crystal & space group & case & method & calculated band gap [eV] & measured \\
\hline
Zr2CoSi3 & P63/mmc & - & PBEsol+DMFT & 0.00 & - \\
B6NP4As & P3m1 & under 10 GPa & WC & 0.38 & - \\
Sc2GeS4 & Fd-3m & on the lattice of Sc2GeSe4 & GGA-PBEsol & 1.16 & - \\
SrBi2PbO6 & R3 & - & LDA+U & 1.62 & - \\
VPt2Se3Te3 & P3m1 & - & r2SCAN+D3(BJ) & 0.00 & - \\
CdI3 & C2 & +2.4% (100) biaxial strain & r²SCAN & 2.21 & - \\
RuPt4Ni3 & I4/mmm & - & BEEF-vdW & 0.00 & - \\
Hg3Bi2S2Cl8 & C2/m & +0.8% (100) biaxial strain & HSE06@PBE & 3.99 & unstrained Hg3Bi2S2Cl8 (C2/m): band gap 3.26 eV (optical measurement) \\
CO2 & P42/mnm & at 2 GPa & PBEsol0 & 9.08 & - \\
MgCd3S3Se & Pmm2 & - & HSE & 1.01 & - \\
Mn4Fe3Ni & P-4m2 & - & optB88-vdW & 0.00 & - \\
ScInSi2 & P-3m1 & - & HSE & 0.00 & - \\